Calculated properties

MgWIr2 [P4/mmm] was studied in DFT-r2SCAN, where its magnetization M equals 0.00 μ_B/atom. Within r2SCAN+DMFT at 600 K with a fixed double counting, paramagnetic, from the conductivity under 0.5 eV, fct CoPt is found to have an effective plasma frequency ω$_{p}$ from the DMFT optical spectral weight below 0.5 eV of 6.67 eV. Within DFT-r2SCAN, the ordered Mg$_{0.75}$Cd$_{0.25}$S (2 1 0) surface [P$\bar{4}$3m] is found to have a surface energy per unit area of 0.85 J/m^2. Na$_{2}$CdPb [F$\bar{4}$3m] was studied in DFT-r2SCAN, where its crystal density equals 6.10 g/cm3, its signed distance to the hull of all other phases (positive above) equals 5 meV atom⁻¹, its atomisation energy per atom equals 1.75 eV atom⁻¹ and its total density of states (TDOS) at E$_{F}$ equals 0.10 per eV per atom. Ba$_{5}$Sb$_{2}$O$_{2}$ [Cc] was studied in DFT-r2SCAN, where its ion-clamped dielectric constant (r²SCAN) equals 6.83. Within DFT-r2SCAN, the MnIrSi (1 1 1) surface [Pnma] is found to have an electron work function of 4.52 eV. Within r2SCAN+U, Bi2CuFeO6 [R3] is found to have a shear modulus G of 57 GPa and an E of 148 GPa. Ac$_{4}$P$_{3}$Se [Cmmm] was studied in DFT-r2SCAN, where its V/N equals 31.4 Å³ per atom. Within r2SCAN+rVV10, LaPd$_{2}$GeSb [P4/nmm] is found to have a γ$_{min}$ for Γ-point modes with ω > 50 cm⁻¹ of 0.56, a mode Grüneisen parameter of the highest-frequency zone-center phonon of 2.26, a Raman pressure coefficient ∂ω/∂p (highest-frequency Raman line) of 4.49 cm⁻¹ per GPa, a pressure derivative of the highest zone-centre vibrational frequency of 4.49 cm⁻¹ per GPa, a highest Γ-point phonon frequency without LO–TO splitting of 228 1/cm and a bulk modulus under hydrostatic pressure of 115 GPa. Within DD-RSH-CAM with spin-orbit coupling, Tl$_{3}$NbS$_{4}$ [I$\bar{4}$3m] is found to have a calculated energy band gap of 3.01 eV. When it is measured, the band gap is 2.58 eV. Sr(OH)2 [Pnma] was studied in AMSET (on r2SCAN's bands), where its μ$_{e}$ in the photodiode equals 33.5 cm²/(V s) and its photodiode hole mobility μ$_{h}$ equals 2.0 cm²/(V s). ordered Mg$_{0.5}$Zn$_{0.5}$S [Pna2$_{1}$] was studied in B3LYP, where its calculated minimum direct band gap equals 4.17 eV, its crystal density equals 2.91 g/cm3 and its signed distance to the hull of all other phases (positive above) equals 8 meV atom⁻¹. Within DFT-r2SCAN, Tm$_{2}$Ru [I4/mcm] is found to have an electrical resistivity of a square nanowire 8 nm wide at room temperature (r2SCAN, with any SOC correction) of 47.0 micro-ohm cm, a r2SCAN Drude scattering time τ of electrons at room temperature, including any SOC correction of 12.7 fs, a r2SCAN Ziman electron-phonon resistivity at 77 K, SOC-corrected where applicable of 6.67 micro-ohm cm, a Drude plasma frequency calculated with r2SCAN of 3.49 eV, a d ln ρ$_{e}$-ph/dT at room temperature (r2SCAN, SOC-corrected where applicable) of 0.343 % per K and a ratio of worst-direction to best-direction resistivity in r2SCAN, after any SOC correction of 1.31. Within DFT-HSE06, SnAsN3 [P21] is found to have a calculated minimum direct band gap of 3.01 eV. Within DFT-r2SCAN, protoenstatite (magnesium metasilicate) is found to have a V/N of 10.8 Å³ per atom. In experiments on it, the volume is 11.19 Å³/atom (diffraction). TaFePt$_{6}$ [P4/mmm] was studied in phonons alone in PBEsol, with the spins held in order, at 300 K, where its phonon-limited electrical resistivity at room temperature equals 20.11 micro-ohm cm and its electronic mean free path ℓ (300 K, phonon scattering only) equals 10.9 nm.